{"compound": "rhombohedral BaBiO3", "space_group": "#148", "system": "+0.8% strain applied along the [0001] axis", "method": "r²SCAN", "volume per atom [Å^3/atom]": 16.6, "experiment": "unstrained BaBiO3 (R-3): volume = 16.52 Å³/atom (diffraction)"}
{"compound": "intermetallic Pt2Fe7", "space_group": "#162", "method": "TM", "remark": "doubtful: the cells may be in different spin or electronic states, so their differences needn't come from the stated change", "volume per atom [Å^3/atom]": 12.6}
{"compound": "yttrium carbide (Y3C2)", "space_group": "#164", "method": "GGA-PBEsol", "volume per atom [Å^3/atom]": 20.4}
{"compound": "rhombohedral ZnIn2S4", "system": "(0001) biaxial strain, ε = +0.5%", "method": "r2SCAN+D3(BJ)", "volume per atom [Å^3/atom]": 22.8, "experiment": "unstrained ZnIn2S4 (R3m): volume = 22.65 Å³/atom (diffraction)"}
{"compound": "Cs2RbScF6", "space_group": "Fm-3m", "method": "SevenNet-l3i5 (machine-learned potential)", "volume per atom [Å^3/atom]": 21.7}
{"compound": "HfZrGe2", "space_group": "R-3m", "method": "PET-MAD-S 1.6 (machine-learned potential)", "volume per atom [Å^3/atom]": 20.0}
{"compound": "platinum indium telluride (Pt3In2Te2)", "space_group": "#166", "method": "r²SCAN", "volume per atom [Å^3/atom]": 21.5}
{"compound": "ordered MoAs0.4P0.6", "space_group": "#187", "method": "r2SCAN+SOC", "volume per atom [Å^3/atom]": 15.1}
{"compound": "ordered GaP0.75Sb0.25", "space_group": "#156", "method": "HSE", "volume per atom [Å^3/atom]": 22.3}
{"compound": "rock-salt BaO", "system": "+2.4% strain applied along the [001] axis", "method": "SevenNet-0 (machine-learned potential)", "volume per atom [Å^3/atom]": 22.2}
{"compound": "intermetallic TaAg2Cu3", "space_group": "#99", "system": "at 8 gigapascals", "method": "PET-MAD-S 1.6 (machine-learned potential)", "volume per atom [Å^3/atom]": 13.7}
{"compound": "Pt2AlGaGe2", "space_group": "P-4m2", "method": "PET-OMat-S (machine-learned potential)", "volume per atom [Å^3/atom]": 18.1}
{"compound": "intermetallic Hf8CoRhZn2", "space_group": "#139", "method": "GGA-PBEsol", "volume per atom [Å^3/atom]": 18.3}
{"compound": "K3Na6As2P", "space_group": "Immm", "method": "HSE03", "volume per atom [Å^3/atom]": 24.5}
{"compound": "ordered ZnS0.75Te0.25", "space_group": "#160", "system": "-1.5% strain applied along the [0001] axis", "method": "LDA", "volume per atom [Å^3/atom]": 20.5}
{"compound": "Hf3 S2 Se1 Te3", "space_group": "#146", "system": "(0001) biaxial strain, ε = -1%", "method": "rVV10", "volume per atom [Å^3/atom]": 27.2}
{"compound": "Li1 O4 Rb1 Se1", "space_group": "#216", "method": "WC", "volume per atom [Å^3/atom]": 19.5}
{"compound": "ordered Mg0.5Cd0.5SnBi2", "space_group": "#82", "method": "PBEsol+D3(BJ)", "volume per atom [Å^3/atom]": 36.0}
{"compound": "ordered Sn0.1Ge0.3Si0.6", "space_group": "#119", "system": "-3% strain applied along the [110] axis", "method": "optB88-vdW", "volume per atom [Å^3/atom]": 22.6}
{"compound": "nickel zirconium fluoride (NiZrF6)", "space_group": "#225", "method": "AM05", "volume per atom [Å^3/atom]": 16.0}
{"compound": "Ga4NP2As", "space_group": "P-4m2", "method": "GGA-PBEsol", "volume per atom [Å^3/atom]": 18.1}
{"compound": "CrVO4-type GaPO4", "method": "r2SCAN+D3(BJ)", "volume per atom [Å^3/atom]": 10.2, "experiment": "GaPO4 (P3121): volume = 12.60 Å³/atom (173 K, diffraction)"}
{"compound": "S1 Se1 W1", "space_group": "#160", "method": "HSE06+D3(BJ)", "volume per atom [Å^3/atom]": 17.7}
{"compound": "GaAl2N3", "space_group": "P-3m1", "method": "rMS-RPBEl", "volume per atom [Å^3/atom]": 8.8}
{"compound": "Au2 Ca2 F2 Se1 Te1", "space_group": "#99", "method": "r2SCAN+rVV10", "volume per atom [Å^3/atom]": 19.1}
{"compound": "Co4Ni", "space_group": "Immm", "method": "r²SCAN", "volume per atom [Å^3/atom]": 10.7}
{"compound": "Br2 Cs3 F1 H1 Rb1", "space_group": "#6", "method": "GGA-PBEsol", "volume per atom [Å^3/atom]": 35.2}
{"compound": "CB4Cl6O", "space_group": "R3m", "system": "at 1.5 GPa", "method": "r2SCAN+D3(BJ)", "volume per atom [Å^3/atom]": 19.2, "experiment": "CB4Cl6O (R3m) at ambient pressure: volume = 22.69 Å³/atom (292 K, diffraction)"}
{"compound": "As1 Au1 Te4", "space_group": "#12", "system": "+1.5% strain applied along the [100] axis", "method": "GGA-PBEsol", "volume per atom [Å^3/atom]": 26.2}
{"compound": "Ir1 P1 S1", "space_group": "#198", "method": "GGA-PBEsol", "volume per atom [Å^3/atom]": 14.9}
{"compound": "Pt6InGe", "space_group": "P4/mmm", "method": "SevenNet-0 (machine-learned potential)", "volume per atom [Å^3/atom]": 16.0}
{"compound": "ordered Ga0.75Al0.25Sb", "space_group": "#38", "method": "PET-OMAD-S (machine-learned potential)", "volume per atom [Å^3/atom]": 28.7}